| formula | space group | functional | volume [Å³/atom] | experiment |
|---|---|---|---|---|
| F₆KTiTl | P3m1 | SCAN | 15 | - |
| AlAs₆In₄Sc | P3m1 | PET-MAD-S 1.6 (machine-learned potential) | 27 | - |
| MgS₂SeZn₂ | I4̄m2 | PET-OMat-S (machine-learned potential) | 22 | - |
| CaSe₄Y₂ | Fd3̄m | DFT-LDA | 29 | - |
| ferroelectric LiTaO3 | R3c | DFT (r2SCAN) | 11 | volume 10.56 Å³/atom (diffraction) |
| S₂W | P6₃/mmc | MACE-MPA-0+D3(BJ) (machine-learned potential) | 18 | volume 17.68 Å³/atom (diffraction) |
| As₂In₃Sb | Cm | DFT (PBE) | 32 | - |
| CoTiO3 | R-3 | rigid-ion Morse (force field) | 11 | volume 10.31 Å³/atom (diffraction) |
| CuOsZr₂ | P4/mmm | MACE-MPA-0 (machine-learned potential) | 18 | - |
| CsF₆KPd | F4̄3m | PET-MAD-S 1.6 (machine-learned potential) | 18 | - |
| HfCoNiSi2 | I-4m2 | DFT (PBE) | 14 | - |
| ordered Hg₀.₅Mg₀.₅Se | P3m1 | DFT (PBEsol) | 28 | - |